DFT results

| crystal | symmetry | system | method | remark | result | experiment |
|---|---|---|---|---|---|---|
| zinc-blende HgSe | F-43m | - | DFT (LDA) | - | mean atomic volume 28 Å³ per atom | volume = 28.15 Å³/atom (diffraction) |
| MgZn₂Te₃ | Imm2 | - | DFT (PBE) | - | computed lowest direct band-gap energy E_dir 1.454 eV | - |
| Ag₂HfMoF₁₂ | Cmmm | +2% [010] uniaxial strain | rev-vdW-DF2 | - | longest Ag–X distance (X = first-shell neighbor) 2.490 angstrom; strain averaged over the two transverse directions -0.105 % | - |
| ordered InP₀.₅As₀.₅ | Pmn2₁ | - | GFN1-xTB (tight binding) | - | mean atomic volume 27 Å³ per atom | - |
| HfSn₂S₅Se | - | freestanding sheet, strained -0.75% along both in-plane axes | DFT (r2SCAN) | - | average nearest-neighbor distance 2.561 angstrom; geometric thickness (center to center of the outermost atoms) 3.137 angstrom; shortest Se–neighbor distance in the first coordination shell 2.652 angstrom; longest Se–X distance (X = first-shell neighbor) 2.745 angstrom | - |
| K₃ScF₆ | Fm3̄m | at the lattice parameters of K₃FeF₆ | DFT (PBEsol) | - | average electron effective mass 0.57 m_e | - |
| In7AlP6As2 | Pm | - | HSE06@PBE | - | computed band-gap energy 1.5 eV | - |
| ScAlO₃ (scandium aluminate) | Imma | - | DFT (LDA) | doubtful: it includes the strain energy of another functional's geometry | ΔE_f -3.6 eV/atom | - |
| Ga₅AlN₆ | Cm | +2.4% (001) biaxial strain | DFT (PBE) | - | longest Al–X distance (X = first-shell neighbor) 1.953 angstrom; out-of-plane strain normal to (001) -1.090 % | - |
| GaAl₂Sb₃ | Imm2 | +1% [010] uniaxial strain | DFT (PBE) | - | longest Ga–X distance (X = first-shell neighbor) 2.701 angstrom; strain averaged over the two transverse directions -0.241 % | - |
| wurtzite indium(III) nitride | - | (101̄0) plane strained biaxially by -3%, remaining dimensions unchanged | PET-OMat-S (machine-learned potential) | - | minimum optical phonon frequency ω_min at the Γ point (imaginary modes negative) 84.52 cm^-1 | - |
| ZrSi₃C₄ | P3m1 | - | PET-OMAD-S (machine-learned potential) | without LO-TO splitting | top zone-centre optical mode 881 cm^-1 | - |
| 2H-SiC | P63mc | - | DFT (PBEsol) | - | Hill shear modulus 182.8 GPa; Young's modulus (Voigt–Reuss–Hill average) 430.6 GPa; C11 501.1 GPa; C12 111.8 GPa; C13 58.97 GPa | SiC (4-layer polytype, P63mc): Young's modulus = 435 GPa (ceramic, mixed 4H/6H, powder with 0.6 wt% O, 3.21 g/cm3); SiC (phase not stated): shear modulus = 170 GPa (ceramic, sintered plate, average of nine points, ultrasonic pulse-echo) |
| Eu₂CdB₂O₆ | C2/m | - | PBE+U | - | ΔE_f -2.8 eV/atom | - |
| HfZrVN₃ | Imm2 | +1% (001) biaxial strain | DFT (PBEsol) | - | mean atomic volume 11 Å³ per atom | - |
| ordered CdHf₀.₅Zr₀.₅O₃ | P4/mmm | - | DFT (r2SCAN) | - | mean atomic volume 14 Å³ per atom | - |
| wurtzite gallium(III) arsenide | - | - | RPBE+D3 | without LO-TO splitting | top zone-centre optical mode 263 cm^-1 | GaAs (P63mc): highest zone-centre phonon = 267 cm⁻¹ (nanostructure, Raman scattering at room temperature) |
| Au | Fm-3m | - | DFT (PBE) | - | C44 30.19 GPa; Hill-averaged Poisson ratio 0.432; polycrystalline longitudinal elastic wave velocity v_l 3.083 km s⁻¹; polycrystalline transverse sound velocity 1.064 km s⁻¹; elastic Debye temperature θ_D 137.8 K | C44 = 41.5 GPa (fcc, single crystal, 298 K), Poisson's ratio = 0.42 (fcc, as drawn), longitudinal speed of sound = 3.355 km/s (cubic, 0 K), transverse speed of sound = 1.2 km/s (polycrystal, 295 K), Debye temperature = 165 K (compiled low-temperature limit) |
| FeNiB₂ | Amm2 | -1% (001) biaxial strain | PW91 | - | total magnetic moment per atom 0.2 μ_B/atom | - |
| Pb8S6SeTe | R-3m | -1.5% uniaxial strain along [0001] | SCAN | - | mean atomic volume 27 Å³ per atom | - |
| ordered Cd₀.₅Zn₀.₅S₀.₅Se₀.₅ | P3m1 | - | DFT (PBEsol) | - | K_0 63 GPa | - |
| γ-cuprous chloride | - | - | DFT (PBE) | - | computed lowest direct band-gap energy E_dir 0.509 eV | band gap = 3.39 eV (2 K) |
| Sn₂GeSe₃ | P3̄m1 | -1.5% (101̄0) biaxial strain | DFT (PBEsol) | - | mean atomic volume 24 Å³ per atom | - |
| C15 SrRh₂ | - | - | DFT (r2SCAN) | - | density of states within about 0.2 eV of the Fermi energy 1.065 states/eV per atom | - |
| CSi₃ | R3m | - | GFN1-xTB (tight binding) | without LO-TO splitting | top zone-centre optical mode 636 cm^-1 | - |
| HgSnS₂ | P6̄m2 | - | HSE03 | - | computed lowest direct band-gap energy E_dir 0.531 eV | - |
| FeCo₂Ni | Cmmm | - | EAM (force field) | - | mean atomic volume 11 Å³ per atom | - |
| Cd₂TiSiO₆ | Fm3̄m | - | MACE-MPA-0+D3(BJ) (machine-learned potential) | - | polycrystalline longitudinal elastic wave velocity v_l 7.236 km s⁻¹; polycrystalline transverse sound velocity 3.917 km s⁻¹; elastic Debye temperature θ_D 598.7 K | - |
| α-sodium metaaluminate | - | -0.5% [11̄00] uniaxial strain | PBE0@PBE | - | computed band-gap energy 7.2 eV | - |
| Sn4SiGe3 | Cm | +3% biaxial strain in the (001) plane | optB88-vdW | - | mean atomic volume 31 Å³ per atom | - |
| La₈Te | P6̄2m | +4.5% (112̄0) biaxial strain | PET-OMat-S (machine-learned potential) | - | mean atomic volume 38 Å³ per atom | - |
| breithauptite (nickel antimonide) | P6₃/mmc | - | MACE-MPA-0 (machine-learned potential) | - | mean atomic volume 18 Å³ per atom | volume = 17.22 Å³/atom (diffraction) |